Simulation summary

Task: estimate the r2SCAN+D3(BJ) result for C46H54Si2 (P-1) (at 2 GPa).
Answer: average electron effective mass 2.83 m_0

Q: What does mTASK give for MgSnCl6 (P312)?
A: The calculated direct band gap is 3.478 eV.

Task: estimate the SCAN result for Rb2InAsBr6 (R-3).
Answer: average electron effective mass 0.11 m_0

Task: estimate the r2SCAN result for Cr2Mn3Al (P4/mmm) (-0.75% biaxial strain in the (100) plane).
Answer: unit-cell parameter c 8.460 Å, volumetric mass density 7.392 g/cm^3, mean nearest-neighbour (NN) spacing 2.388 Å, shortest Mn nearest-neighbour distance 2.342 Å, maximum distance from Mn to its first-shell neighbors 2.820 Å and out-of-plane strain ε_⊥ for the (100) orientation 0.467 %

Task: estimate the MACE-MPA-0 (machine-learned potential) result for Rb2Ge2Se5 (P21/c).
Answer: lowest ω_opt(Γ) (< 0 if imaginary) 11.05 cm⁻¹

Q: What does PBEsol give for indium tantalate (P1)?
A: The volume per atom is 12.1 Å^3/atom.
Measurements on InTaO4 (P2/c) find a volume of 11.98 Å³/atom (diffraction).

Task: estimate the PBEsol result for Pd6PbSb (P4/mmm).
Answer: DOS near E_F (about ±0.2 eV) 0.463 states/eV per atom

Q: What does HSE06 give for Al6N3PAs2 (P3m1) (remark: doubtful: it includes the strain energy of another functional's geometry)?
A: The enthalpy of formation is -0.68 eV/atom.

Q: What does LDA give for NaNCO (Cmcm) (at 8 GPa) (remark: doubtful)?
A: The m_h* (harmonic average over directions) is 3.550 m_0.

Task: estimate the PBEsol result for Ni3Cu2Al (C2/m).
Answer: enthalpy of formation -0.25 eV/atom

Task: estimate the MACE-MPA-0 (machine-learned potential) result for Ba4Co (Fdd2).
Answer: Voigt–Reuss–Hill shear modulus 6.83 GPa, modulus of elasticity (Hill average) 17.14 GPa, polycrystalline Poisson's ratio ν (Hill average) 0.255, polycrystalline longitudinal sound velocity 2.301 km s⁻¹, polycrystalline shear wave velocity 1.319 km s⁻¹ and Debye temperature from elastic constants 117.3 K

Task: estimate the MACE-MPA-0 (machine-learned potential) result for MgSc2GeN4 (I-42m) (-1.5% uniaxial strain along [100], other dimensions held).
Answer: energy relative to the unstrained structure 1.702 meV atom⁻¹ and uniaxial stress (tension positive) -2.697 GPa

Q: What does r2SCAN+rVV10 give for W3GaC2 (P63/mmc)?
A: The DOS near E_F (about ±0.4 eV) is 0.572 states/eV per atom.

Task: estimate the PBEsol result for RbLiCuAs (P21/m) (+3% biaxial strain in the (001) plane).
Answer: average electron effective mass 0.29 m_0

Q: What does PET-OMat-S (machine-learned potential) give for hcp Fe (P63/mmc) (+2% uniaxial strain along [1-100])?
A: The energy relative to the unstrained structure is 3.950 meV atom⁻¹ and the uniaxial stress (tension positive) is 6.216 GPa.

Task: estimate the SCAN result for B2 TiPd (Pm-3m).
Answer: volume per atom 15.5 Å^3/atom
Measurements on TiPd (Pm-3m) find a volume of 16.08 Å³/atom (diffraction).